Simulation summary

At the r2SCAN+rVV10 level, tetragonal Mn2SbO6 [No. 136] shows a volume of 10.3 Å³ per atom.
According to r²SCAN, TaVP [Pnma] has a volume of 13.8 Å³ per atom.
At the r2SCAN+U level, tetragonal NiCs3F5 [No. 123] shows a volume of 20.4 Å³ per atom.
According to r²SCAN, RbYbPt5 [P4/mmm] has a volume of 21.8 Å³ per atom.
At the r2SCAN+rVV10 level, RbSm(CO3)2 [C2/c] shows a volume of 13.8 Å³ per atom.
At the r²SCAN level, MgMn2As2 [P-3m1] shows a volume of 19.5 Å³ per atom.
At the r2SCAN+U+rVV10 level, rhombohedral Mn3TeO6 [No. 148] shows a volume of 12.1 Å³ per atom. In the lab, it shows a volume of 12.11 Å³/atom (293 K, diffraction).
At the r2SCAN+rVV10 level, TlReCl6 [P42/mmc] shows a volume of 27.7 Å³ per atom.
At the r²SCAN level, tetragonal Sn4AuCs5 [No. 82] shows a volume of 49.4 Å³ per atom.
At the r2SCAN+U level, monoclinic CrCdF5 [No. 15] shows a volume of 13.8 Å³ per atom.
At the r²SCAN level, monoclinic Zr2Na2O5 [No. 15] shows a volume of 14.2 Å³ per atom.
According to r²SCAN, cubic OsFeTiGe [No. 216] has a volume of 13.1 Å³ per atom.
At the GGA-PBE level, monoclinic Mg5B2O6I4 [No. 3] shows a volume of 25.9 Å³ per atom.
According to r²SCAN, tetragonal NpTl4O5 [No. 87] has a volume of 19.4 Å³ per atom.
According to HSE, tetragonal PdSrO2 [No. 123] has a volume of 14.1 Å³ per atom.
At the r²SCAN level, NaSr5Si2Bi [Imm2] shows a volume of 38.0 Å³ per atom.
At the GGA-PBE level, NbSe2Br2 [P-1] shows a volume of 31.0 Å³ per atom. As measured, NbSe2Br2 (P-1) has a volume of 26.08 Å³/atom (293 K, diffraction).
At the r²SCAN level, orthorhombic K2Se3 [No. 18] shows a volume of 30.7 Å³ per atom. As measured, K2Se3 (Cmc21) has a volume of 30.89 Å³/atom (diffraction).
At the r²SCAN level, orthorhombic Mn3YO6 [No. 26] shows a volume of 10.3 Å³ per atom.
According to r²SCAN, tetragonal AlZn2AgTe4 [No. 121] has a volume of 29.6 Å³ per atom.
According to r²SCAN, LaSI [Pbca] has a volume of 32.5 Å³ per atom.
According to GGA-PBE, CsCr3S3 [P63/m] has a volume of 21.9 Å³ per atom.
According to r²SCAN, hexagonal SnInSr [No. 194] has a volume of 31.6 Å³ per atom.
According to r2SCAN+U, Ba2CoO4 [P21/c] has a volume of 17.0 Å³ per atom. In the lab, it shows a volume of 16.64 Å³/atom (293 K, diffraction).